Simulation summary

| compound | space group | system | experiment | theory | remark | result |
|---|---|---|---|---|---|---|
| cubic CsPbBr3 | Pm-3m | - | CsPbBr3 (Pnma): hole mass = 0.24 m_e (single crystal, angle-resolved photoelectron spectroscopy) | LDA | - | hole effective mass (harmonic mean over directions) 0.117 m_e |
| Nb2TaMo | Fm-3m | on the lattice of Nb2WMo | - | LDA | - | electronic DOS in a window of about ±0.2 eV centered on the Fermi energy 0.974 states/eV per atom; mean carrier speed at the Fermi energy 6.407 10⁵ m/s |
| C7H6N2O8 | No. 5 | - | - | SevenNet-l3i5 (machine-learned potential) | doubtful: it includes the strain energy of another functional's geometry | formation energy from the elements -0.48 eV/atom |
| La2Ag3Au | No. 25 | - | - | r²SCAN | - | formation energy from the elements -0.46 eV/atom |
| AgI3 | R-3m | at 4.5 GPa | - | PET-OMAD-S+D3(BJ) (machine-learned potential) | - | cell volume per atom 30.4 Å3/atom |
| Au3InSn2 | No. 191 | - | - | HSE06 | - | calculated band gap 0.00 eV |
| NaIrS2 | No. 164 | - | - | HSE06 | - | formation energy from the elements -0.89 eV/atom |
| LaPt4Ag | No. 216 | - | - | SCAN | - | electronic DOS in a window of about ±0.2 eV centered on the Fermi energy 0.688 states/eV per atom |
| Ga2Al4As3Bi3 | No. 156 | - | - | r²SCAN+D3(BJ) | - | formation energy from the elements -0.15 eV/atom |
| Co4Ni3Ga | I4/mmm | - | - | r²SCAN | - | net magnetization 1.09 Bohr magnetons per atom |
| Ba2AgSbO6 | No. 87 | -1.2% uniaxial strain along [001] | - | r²SCAN | - | strain energy Es 0.512 meV per atom; uniaxial tensile stress (negative in compression) -0.938 GPa |
| NaClF | I4/mmm | +0.8% biaxial strain in the (110) plane | - | r²SCAN | - | hole effective mass (harmonic mean over directions) 1.697 m_e; strain energy Es 0.241 meV per atom; direction-averaged in-plane stress σip (positive for tension) 0.488 GPa |
| W2VS5Te | No. 156 | - | - | r²SCAN+D3(BJ) | - | net magnetization 0.10 Bohr magnetons per atom |
| LiSc4Ir2 | No. 166 | - | - | PBEsol | - | formation energy from the elements -0.65 eV/atom |
| double perovskite Cs2CuBiCl6 | - | - | - | PBEsol | - | bulk modulus K 36 GPa |
| Al4NbGa3 | No. 139 | - | - | PET-OMat-S (machine-learned potential) | without LO-TO splitting | top zone-centre optical mode 276 1/cm |